Computed values

Compound	Space group	System	Functional	Remark	Result	expt.
HfNb2CN2	P-3m1	-	PBE	-	computed band gap 0.00 eV	-
potassium bismuth disulfide (KBiS₂)	R-3m	-	PET-OMat-S (machine-learned potential)	-	volume 27.8 Å³ per atom	volume 27.18 Å³/atom (293 K, diffraction)
Si1 W1 Zr1	P3m1	-	PET-OMat-S (machine-learned potential)	-	lowest optical phonon at the zone centre (negative if imaginary) 132.7 cm⁻¹	-
ordered Ge₀.₅Si₀.₅C	P-4m2	+0.5% uniaxial strain along [001]	GFN1-xTB (tight binding)	-	volume 11.8 Å³ per atom	-
clausthalite (lead(II) selenide)	-	at 6 GPa	PBE	doubtful	mean Grüneisen parameter at 300 K 1.601	PbSe (NaCl type, Fm-3m) at ambient pressure: Grüneisen parameter 1.65
rock-salt YS	Fm-3m	-0.8% biaxial strain in the (001) plane	LDA (VWN)	-	density of states within about 0.2 eV of the Fermi level 0.429 states/eV per atom; mean Fermi velocity 9.115 10⁵ m/s	-
rutile germanium oxide	-	+0.5% biaxial strain in the (001) plane	optB86b-vdW	-	computed band gap 1.41 eV	unstrained GeO2 (rutile, P42/mnm): band gap 4.68 eV
Al1 B1 P2	P-4m2	-	PET-OMAD-S (machine-learned potential)	-	shear modulus (Hill average) 60.67 GPa; Young's modulus (Hill average) 154.0 GPa; elastic constant C11 193.1 GPa; elastic constant C12 44.91 GPa; elastic constant C13 79.10 GPa; elastic constant C33 216.8 GPa	-
zinc-blende GaP	F-43m	-0.8% biaxial strain in the (001) plane	GFN1-xTB (tight binding)	-	energy relative to the unstrained cell 0.971 meV/atom; mean in-plane stress, positive in tension -0.875 GPa	-
MgSnP	P4/nmm	-	MACE-MPA-0 (machine-learned potential)	without LO-TO splitting	highest zone-center phonon frequency 294 cm⁻¹	-
C1 Mo1 Si1 W1	Pmm2	-	LDA	-	formation energy -0.02 eV per atom	-
strontiofluorite (strontium difluoride)	-	-	PET-OMAD-S (machine-learned potential)	-	mean lattice thermal conductivity at 300 K 7.599 W/(m K); mean lattice thermal conductivity at 300 K with a single isotope of each element 7.609 W/(m K)	thermal conductivity 8.3 W/(m K) (cubic, single crystal, 300 K)